At the DFT (PBE) level, Cu substituting for Ni (site 4 of 7) in Fe2Co2PtNi7 (Pmm2) (14.3% Cu) shows a density of states within about 0.4 eV of the Fermi level of 0.988 states/eV per atom, a spin polarisation near the Fermi level of -57.66 %, a net spin moment of the cell of 13.04 μB and a largest spin moment on one atom of 2.816 μB. At the HSE06@PBE level, trigonal Ba3Zr2HfO9 (P-3m1) shows a calculated widest gap near the Fermi level of 5.078 eV and a calculated gap between filled and empty levels of 5.078 eV. According to DFT (PBEsol), monoclinic CaBrCl (110) (P2/m) (d_slab = 7.1 Å) has an electron affinity of 2.5 eV. According to HSE06@PBE, ferroelectric orthorhombic HfO2 (100) (d_slab = 7.8 Å) has a calculated band gap of 5.9 eV. In the lab, bulk HfO2 (monoclinic, P21/c) shows a band gap of 5.7 eV. According to DFT (PBEsol), rhombohedral CoAl (10-10) (R-3m) (d_slab = 5.4 Å) has a surface energy of 2.0 J/m2. According to DFT (PBEsol), tetragonal Zr2CN (110) (P4/mmm) (d_slab = 6.9 Å) has a surface energy of 1.7 J/m2. According to DFT-LDA, the neutral point defect v_Sr in hexagonal SrCuSb (P63/mmc) (relative to the pure elements, supercell of 24 atoms) (remark: doubtful: it includes the strain energy of another functional's geometry) has a formation energy of 4.3 eV. At the DFT (PBEsol) level, orthorhombic ordered Zr0.5Ti0.5Si (100) (Pmn21) (d_slab = 7.4 Å) shows a surface energy of 2.1 J/m2. At the DFT (PBE) level, rhombohedral Sn2CGe (R3m) shows a volume of 23 Å³/atom. According to DFT (PBE), orthorhombic IrMoO5 (010) (Amm2) (d_slab = 7.9 Å) has a surface energy of 0.5 J/m2. According to DFT (PBE), MnP-type PtSi (010) (d_slab = 9.0 Å) (remark: doubtful: it includes the strain energy of another functional's geometry) has a surface energy of 1.4 J/m2. According to PBE0@PBE, an ultrathin sheet of monoclinic ordered In0.375Ga0.625Se (Cm) (2L) (remark: doubtful) has an electron affinity of 3.7 eV. At the PBE+D3(BJ) level, the point defect In_Mo in hexagonal MoVS2Te2 (P-6m2) (1 in every 4 substituted) shows a density of states within about 0.4 eV of the Fermi level of 0.605 states/eV per atom, a spin polarisation near the Fermi level of -8.49 %, a net spin moment of the cell of 3.996 μB and a largest spin moment on one atom of 0.830 μB. At the DFT-LDA level, orthorhombic Ta3Ti (Cmmm) shows a density of states within about 0.2 eV of the Fermi level of 1.675 states/eV per atom and a mean Fermi velocity of 3.335 10⁵ m/s. According to SevenNet-0 (machine-learned potential), rhombohedral VInB2O6 (R-3) has a volume of 10 Å³/atom. According to HSE06@PBE, the (001) surface of Hg2P3Cl (C2/c) (11.2 Å film) has a calculated band gap of 0.6 eV. According to r2SCAN meta-GGA, the point defect F_O (next to 3 In and 1 Zn) in cubic ordered Mg0.5Zn0.5In2O4 (F-43m) (dopant: F, 3.12%) has a lattice constant a of 8.980 Å, a mean distance from the doped site to its 4 nearest neighbours of 2.330 Å and a change in volume per atom of 1.095 %. At the AM05 level, orthorhombic Ti4PdPt3Sn2Si2 (Cmm2) (remark: doubtful: it includes the strain energy of another functional's geometry) shows a formation energy of -0.8 eV/atom. According to r2SCAN meta-GGA, the neutral point defect v_Al in rhombohedral ordered In0.5Al0.5N (R3m) (relative to the pure elements, supercell of 28 atoms) (remark: doubtful: it includes the strain energy of another functional's geometry) has a formation energy of 8.5 eV. At the DFT (PBEsol) level, monoclinic PtNiGeSi (010) (P21/m) (d_slab = 5.4 Å) (remark: doubtful: it includes the strain energy of another functional's geometry) shows a surface energy of 1.6 J/m2. According to PET-OMat-S (machine-learned potential), orthorhombic Ti2CN (Pmmn) has a volume of 10 Å³/atom. At the r²SCAN+D3(BJ) level, Bi2InSbTe6 (Cm) shows a lattice constant a of 20.84 Å, a lattice constant b of 4.335 Å, a lattice constant c of 7.497 Å, a density of 7.012 g/cm³, a mean distance to the nearest neighbour of 2.998 Å and a β of the conventional cell of 96.89 °. At the DFT-LDA level, triclinic ordered Cs2Sn0.5Ge0.5I3.5Cl2.5 (P1) (remark: doubtful: it includes the strain energy of another functional's geometry) shows a formation energy of -1.4 eV/atom. According to MACE-MPA-0 (machine-learned potential), the neutral point defect v_Y in cubic YTh3 (Pm-3m) (Th-rich environment, 32 atoms per supercell) has a formation energy of 2.1 eV. At the r2SCAN meta-GGA level, the (100) surface of WTiO4 (I-4m2) (3.9 Å film) (remark: doubtful: it includes the strain energy of another functional's geometry) shows a surface energy of 0.9 J/m2. At the r²SCAN+rVV10 level, monoclinic Ga3AlIn2Sb6 (Cm) (remark: doubtful: it includes the strain energy of another functional's geometry) shows a formation energy of 0.0 eV/atom. At the PET-MAD-S 1.6 (machine-learned potential) level, hcp Mg shows a volume of 23 Å³/atom. In the lab, it shows a volume of 23.79 Å³/atom (diffraction). According to DFT (PBE), monoclinic ScBN2 (C2/m) has a volume of 9 Å³/atom. According to r²SCAN+rVV10, rhombohedral BiGaO3 (11-20) (R3c) (d_slab = 11.0 Å) (remark: doubtful: it includes the strain energy of another functional's geometry) has a surface energy of 1.4 J/m2. According to DFT (PBEsol), Hf3TaTi4Si8 (Pm) has a lattice constant a of 5.074 Å, a lattice constant b of 3.664 Å, a lattice constant c of 13.46 Å and a β of the conventional cell of 100.3 °. At the DFT (PBE) level, a (100) film of MnP (about 8 Å thick) shows a density of states within about 0.2 eV of the Fermi level of 0.798 states/eV per atom, a spin polarisation near the Fermi level of -7.39 % and a largest spin moment on one atom of 2.219 μB. At the DFT (PBEsol) level, tetragonal CaNi2Ge2 (100) (I4/mmm) (d_slab = 4.0 Å) shows a density of states within about 0.2 eV of the Fermi level of 0.689 states/eV per atom.